## NiCu$_{5}$Co$_{4}$ [P2/m, No. 10], +1.6% [100] uniaxial strain, lateral dimensions fixed
PBEsol results
magnetization M: 0.7 μB/atom

## fct PtCo, uniaxial strain ε = -0.5% along [001]
PBEsol+SOC results
magnetization M: 1.1 μB/atom
measured: unstrained PtCo (P4/mmm): net moment 1.2 μB/atom

## CuSc$_{2}$Ge$_{3}$ [P$\bar{6}$m2, No. 187]
HSE06 results
volume per atom: 17 Å³ per atom

## TiO2 [P63/mmc]
PBEsol results
remark: doubtful
harmonic average of the effective mass of holes over crystal directions: 1.421 m0
measured: TiO2 (anatase, I41/amd): hole mass 0.8 m_e (298 K)

## InCuPdTa [F$\bar{4}$3m, No. 216]
PBEsol results
lowest ω$_{opt}$(Γ) (< 0 if imaginary): 122.8 cm^-1

## TiSn4C5 [P3m1]
r²SCAN+rVV10 results
volume per atom: 15 Å³ per atom

## Cu$_{6}$TaTi$_{2}$ [P6/mmm, No. 191], 4.5 GPa
PBEsol+DMFT results
calculated bandgap: 0.0 eV

## Ca2SiO4 [I4/mmm], at 16 GPa
r2SCAN results
volume per atom: 10 Å³ per atom
measured: Ca2SiO4 (P21/c) at ambient pressure: volume 12.32 Å³/atom (diffraction)

## SnCo$_{4}$Sc$_{2}$Ge [P4/nmm, No. 129]
PET-OMat-S (machine-learned potential) results
remark: without LO-TO splitting
highest Γ-point phonon frequency: 311 cm^-1

## Ga$_{2}$In$_{2}$Sb$_{3}$As [R3m, No. 160]
PBEsol results
volume per atom: 30 Å³ per atom

## GeSb$_{3}$ [R$\bar{3}$m, No. 166]
HSE06 results
calculated bandgap: 0.0 eV

## SmSF [P4/nmm], at 12 GPa
HSE06 results
largest local spin magnetic moment μ$_{spin}$: 4.913 μ_B

## MgCa$_{5}$Te$_{5}$S [Cm, No. 8], biaxially strained by +0.75% in the (100) plane
GW (G0W0@r²SCAN) results
calculated bandgap: 3.2 eV

## Ga$_{2}$GeTe [Aem2, No. 39]
PBEsol results
E$_{f}$: -0.1 eV per atom

## CuAg$_{4}$Co$_{3}$ [P2/m, No. 10], biaxially strained by +0.5% in the (001) plane
PET-OMat-S (machine-learned potential) results
strain energy E$_{s}$: 0.429 meV atom⁻¹
mean biaxial stress (tension positive): 0.934 GPa

## Ca2Au2Ga3Al [Cm]
r2SCAN results
volume per atom: 20 Å³ per atom